Compound; Symmetry; System; Functional; Remark; Result; lab value
B2 TiRu; Pm-3m; -; DFT (PBE); -; cell volume per atom 14.6 Å3/atom; volume 14.42 Å³/atom (diffraction)
CuCrOS; Pm, No. 6; shear strain of +2.4% between the [010] and [100] directions; DFT (PBE); -; magnetic moment 0.00 μB/atom; -
Mg2TiGeO6; R3; -; GW (G0W0 from PBEsol); -; computed min. direct gap 5.629 eV; -
Al₂CS; R3m, No. 160; biaxially strained by -3% in the (0001) plane; HSE06@PBE; -; computed electronic band gap 1.58 eV; -
Pb₃SnSe₄ (lead tin selenide); P4/mmm, No. 123; +0.8% [110] uniaxial strain; HSE06 hybrid DFT; -; computed min. direct gap 0.394 eV; -
β-tridymite SiO₂; P6₃/mmc, No. 194; biaxially strained by +0.8% in the (10-10) plane; DFT (PBE); -; electron effective mass 0.57 m_0; SiO2 (amorphous): electron mass 0.5 m_e (film, tunnelling effective mass, thermally grown thin oxide, Fowler-Nordheim tunnelling)
LaLuCO; R3m; -; DFT (PBE); -; minimum optical phonon frequency ω_min at the Γ point (imaginary modes negative) 78.04 cm-1; -
cubic LaAlO₃; Pm-3m, No. 221; +1% [110] uniaxial strain; GW (G0W0 from PBE); -; computed electronic band gap 4.58 eV; unstrained LaAlO3 (perovskite, R-3c): band gap 5.6 eV
Y11Mn4In9; Cmmm; -; DFT (PBE); -; maximum local spin moment 3.150 Bohr magnetons; -
ordered Ga₀.₇₅Al₀.₂₅As; Cm, No. 8; -; r²SCAN+D3(BJ); -; computed electronic band gap 1.29 eV; Ga0.75Al0.25As (alloy, F-43m): band gap 1.81 eV (film, 300 K, direct, reflectivity)
ScSbSeTe₂; -; atomically thin sheet, -2.4% in-plane biaxial strain; DFT (PBEsol); without LO-TO splitting; highest Γ-point phonon frequency 259 cm-1; -
ZrNb₂H₄ (zirconium niobium hydride); I4₁/a, No. 88; -; DFT (PBE); -; cell volume per atom 9.8 Å3/atom; -
Pb₂VO₂F₅; P-1, No. 2; -; r2SCAN meta-GGA; -; maximum local spin moment 0.000 Bohr magnetons; -
Ta2WPtSi4; Pm; +1.5% uniaxial strain along [010]; PET-OMAD-S (machine-learned potential); -; "strain energy 1.101 meV atom⁻¹; stress along the uniaxial loading direction (positive for tension) 1.565 GPa"; -
Pb₂SiSe₄; P2₁/c, No. 14; biaxially strained by +1.5% in the (001) plane; GFN1-xTB (tight binding); -; cell volume per atom 25.7 Å3/atom; unstrained Pb2SiSe4 (P21/c): volume 27.97 Å³/atom (diffraction)
Ga2SeS; -; sheet; HSE06@PBE; -; electron affinity (EA) 3.62 eV; -